1. As3SbTe6 (space group P21/m, no. 11): hybrid DFT (HSE06) calculated VBM–CBM gap 0.67 eV
2. F3In (space group Cmcm, no. 63): DD-RSH-CAM with spin-orbit coupling calculated VBM–CBM gap 11.10 eV [expt.: F3In (R-3c): band gap 8.2 eV]
3. Ba3MgO9Ta2 (space group P-3m1, no. 164): hybrid DFT (HSE06) calculated VBM–CBM gap 4.89 eV
4. BaBrCl (space group P4/nmm, no. 129): r2SCAN+rVV10 calculated VBM–CBM gap 4.66 eV
5. ordered CaZr0.5Ti0.5GeO5 (space group P-1, no. 2): G0W0 with spin-orbit coupling calculated VBM–CBM gap 5.57 eV
6. Al2Mg2Po5 (space group P-3m1, no. 164): hybrid DFT (HSE06) (remark: without spin-orbit coupling) calculated VBM–CBM gap 0.26 eV
7. O6V2W (space group P42/mnm, no. 136): r2SCAN+U calculated VBM–CBM gap 0.98 eV
8. Al9Co2Sr (space group P6/mmm, no. 191): DFT (r2SCAN) calculated VBM–CBM gap 0.00 eV [expt.: band gap 0 eV (a metal, no gap)]